Calculated properties

orthorhombic Ag₂CrO₄
functional: HSE06+D3
remark: D3 may have made this false
volume: 13.7 A^3/atom
measured: volume = 13.99 Å³/atom (diffraction)

galena (PbS)
functional: HSE06
computed minimum direct band gap: 0.85 eV
measured: smallest direct gap = 0.41 eV (rocksalt, 300 K, direct)

CsYCdSe₃ (Cmcm)
functional: r2SCAN0
volume: 32.0 A^3/atom
measured: volume = 30.91 Å³/atom (153 K, diffraction)

alpha-Fe2O3 (R-3c)
functional: r2SCAN+D4
formation energy per atom: -1.75 eV atom⁻¹
measured: formation enthalpy = -823 kJ/mol (298 K)

NaYTe₄O₁₀ (P4₂/nbc), r²SCAN-relaxed geometry
functional: HISS
computed E_gap: 5.18 eV

post-perovskite CaIrO₃
functional: revTPSS
formation energy per atom: -1.68 eV atom⁻¹

ZnAs₂ (P2₁/c)
functional: r2SCAN
cohesive energy per atom: 2.63 eV atom⁻¹

spinel ZnGa₂O₄ (Fd-3m)
functional: optB88-vdW
G (polycrystalline average): 79.2 GPa
polycrystalline Young's modulus E: 206 GPa
polycrystalline Poisson's ratio ν: 0.304
C11: 241 GPa
C12: 143 GPa
C13: 143 GPa
measured: Young's modulus = 227 GPa (polycrystal)

Pb₃Bi(PO₄)₃ (Cc)
functional: optB86b-vdW
formation energy per atom: -2.01 eV atom⁻¹

CuAl2-type Mn₂B
functional: HSE06
μ_spin(Mn): 3.53 Bohr magnetons
μ_spin(B): 0.41 Bohr magnetons

β-GaS (P6₃/mmc)
functional: vdW-DF2
computed minimum direct band gap: 0.79 eV
measured: smallest direct gap = 3.05 eV (hexagonal)

GdRh2 (Fd-3m)
functional: revPBE
μ_spin(Gd): 7.00 Bohr magnetons

monoclinic GaTe (C2/m), on the r2SCAN+rVV10 structure
functional: r2SCAN0
computed E_gap: 2.49 eV
measured: band gap = 1.65 eV (room-temperature photoluminescence peak)

RTP (RbTiO(PO₄))
functional: rev-vdW-DF2
G (polycrystalline average): 51.9 GPa
polycrystalline Young's modulus E: 129 GPa
polycrystalline Poisson's ratio ν: 0.246
C11: 158 GPa
C12: 41.6 GPa
C13: 46.5 GPa

tetragonal MgF₂
functional: r2SCAN0
volume: 10.6 A^3/atom
measured: volume = 10.87 Å³/atom (diffraction)

cubic Y2O3 (Ia-3)
functional: PBEsol, Reuss's bound at 300 K, on the crystal relaxed again in that
bulk modulus B_0: 144 GPa
measured: bulk modulus = 148.9 GPa (polycrystal, 99.7% dense, ultrasonic)

L12 ZrRh3 (Pm-3m)
functional: PBE0
Debye temperature: 472 K
measured: Debye temperature = 436 K (calorimetric)

CeRu₄P₁₂ (Im-3)
functional: r2SCAN+rVV10
volume: 15.3 A^3/atom

rock-salt NaF (Fm-3m), on the r2SCAN structure
functional: an optimally tuned hybrid
computed E_gap: 12.57 eV
measured: band gap = 11.5 eV

orthorhombic BiNbO₄
functional: B3LYP
static dielectric constant ε_0: 40.7
measured: static permittivity = 42.7 (ceramic, microwave, with 0.8 wt% V2O5 sintering aid, sintered 960 C)

cochromite (CoCr₂O₄)
functional: LDA
computed E_gap: 0.00 eV
measured: band gap = 2.5 eV (single crystal, 10 K, optical conductivity onset from reflectivity)

PbO-type FeTe
functional: PBEsol
net magnetic moment μ: 0.95 μB/atom

YbP (Fm-3m)
functional: PBEsol
G (polycrystalline average): 43.8 GPa
polycrystalline Young's modulus E: 109 GPa
polycrystalline Poisson's ratio ν: 0.250
C11: 191 GPa
C12: 14.0 GPa
C13: 14.0 GPa
measured: C11 = 270.3 GPa (NaCl structure, single crystal, Brillouin scattering), C12 = 150.4 GPa (NaCl structure, single crystal, Brillouin scattering)

NaSi3BO8 (P-1)
functional: MS2, Reuss's bound, as under hydrostatic pressure
bulk modulus B_0: 69 GPa
measured: bulk modulus = 68.7 GPa (triclinic feldspar, B ordered in T1o, high-pressure powder X-ray diffraction)